Crystal	Symmetry	Theory	Result	expt.
L12 Ga₃Sc	-	HSE06	computed band-gap energy 0.00 eV	band gap 0 eV (a metal, no gap)
Sn₈AuNi₇	P-3m1, #164	SevenNet-0 (machine-learned potential)	G_VRH 22.34 GPa; VRH Young's modulus 62.35 GPa; C11 115.3 GPa; C12 90.02 GPa; C13 81.92 GPa; C33 168.8 GPa	-